First-principles data

YSn2O3Cl [P4/nmm, tetragonal] by r2SCAN+rVV10 → average volume per atom 17 Å^3/atom
Ag2Ge2O7 [C2/c] by r2SCAN → average volume per atom 14 Å^3/atom
cesium hexaiodoplatinate [Fm-3m, cubic] by r2SCAN → average volume per atom 43 Å^3/atom [measured: volume 40.73 Å³/atom (diffraction)]
Cs2Ga2Te5 [C2/c, monoclinic] by r2SCAN+rVV10 → average volume per atom 40 Å^3/atom
Ac2OsN3 [Immm, orthorhombic] by r2SCAN+rVV10 → average volume per atom 17 Å^3/atom
Zn5InTe6 [R3m, rhombohedral] by MS2 → average volume per atom 28 Å^3/atom
PdThOTe [P4/nmm, tetragonal] by HSE06 → average volume per atom 19 Å^3/atom
CeNiGe3 [I4mm, tetragonal] by LDA → average volume per atom 17 Å^3/atom
AgSnBr3 [R3c, rhombohedral] by r2SCAN+rVV10 → average volume per atom 31 Å^3/atom
V2B5 [C2/m] by r2SCAN → average volume per atom 8 Å^3/atom
lead sesquioxide [P2/m, monoclinic] by r2SCAN → average volume per atom 17 Å^3/atom [measured: Pb2O3 (P21/c): volume 15.28 Å³/atom (diffraction)]
LaNbC2 [Pnma] by r2SCAN → average volume per atom 16 Å^3/atom